Computed values

O8SnZr3 (space group P2, #3) by HSE06 hybrid DFT → calculated minimum direct band gap 5.35 eV
Sm5Pt2Te2 (space group Cmce) by r2SCAN meta-GGA → formation energy from the elements -1.35 eV/atom
GeS4Zn2 (space group I-42m, #121) by strained cells' levels (r²SCAN, without spin-orbit coupling) → deformation potential constant E_1 for electrons 4.4 eV
Cd2PSb3Sn2 (space group C2, #5) by r²SCAN+rVV10 → B_0 49 GPa
O8Ta3 (space group Pmma, #51) by r2SCAN meta-GGA → cell volume per atom 13.4 Å³ per atom [experiment: volume 13.02 Å³/atom (diffraction)]
C2TiV3Zn2 (space group P3m1, #156) by phonons alone in r²SCAN, at 300 K → conduction-electron mean free path at 300 K calculated with r2SCAN plus any correction for spin-orbit interaction 2.6 nm, electron-phonon resistivity ρ_e-ph at T = 300 K 84.66 μΩ cm
zinc-blende InP (space group F-43m) by r²SCANh → high-frequency dielectric constant ε_∞ 9.08, lowest zone-center optical phonon frequency 300 1/cm, ω_max(Γ) with LO–TO splitting 345 1/cm [experiment: electronic permittivity 9.61 (zincblende, from oscillator fit, infrared reflectance)]
GdK2O8RbV2 (space group P-3m1, #164) by r²SCAN+U → B_0 49 GPa
BiNSr3 (space group Pm-3m, #221) by r²SCAN, harmonic → frequency of the lowest-lying optic mode at the Brillouin-zone centre (r²SCAN, imaginary taken as negative) 72 1/cm, ω_max(Γ) (r2SCAN, no LO-TO splitting) 236 1/cm, lowest wavenumber of the cell-doubling phonons calculated with r2SCAN (negative if imaginary) 37 1/cm, largest-magnitude imaginary frequency in the r2SCAN phonon spectrum (shown as negative, 0 if none) 0 1/cm, highest phonon frequency calculated with r2SCAN 407 1/cm, centre of gravity of the r²SCAN vibrational density of states 142 1/cm
HfTiCN (space group R3m) by the Boltzmann equation for a metal (on r²SCAN's electron-phonon coupling, with PBEsol's spin-orbit correction) → conduction-electron mean free path at 300 K calculated with r2SCAN plus any correction for spin-orbit interaction 7.0 nm, electron-phonon resistivity ρ_e-ph at T = 300 K 14.52 μΩ cm, r2SCAN resistivity of a square wire of width 8 nm at 300 K, including any spin-orbit correction 28.1 μΩ cm, Drude relaxation time at 300 K (r2SCAN, with any spin-orbit correction) 8.9 fs, ρ_max/ρ_min over directions (r2SCAN, SOC-corrected where applicable) 1.05, ρ_ph(300 K) along the best-conducting direction (r2SCAN, SOC-corrected where applicable) 14.07 μΩ cm
LiNaTe (space group Pnma, #62) by HSE06+D3 → formation energy from the elements -1.19 eV/atom
AlBCaO4 (space group Ccc2, #37) by r2SCAN meta-GGA → crystal density 2.61 g/cc, energy above the convex hull of competing phases 10 meV atom⁻¹, cohesive energy E_c 6.46 eV/atom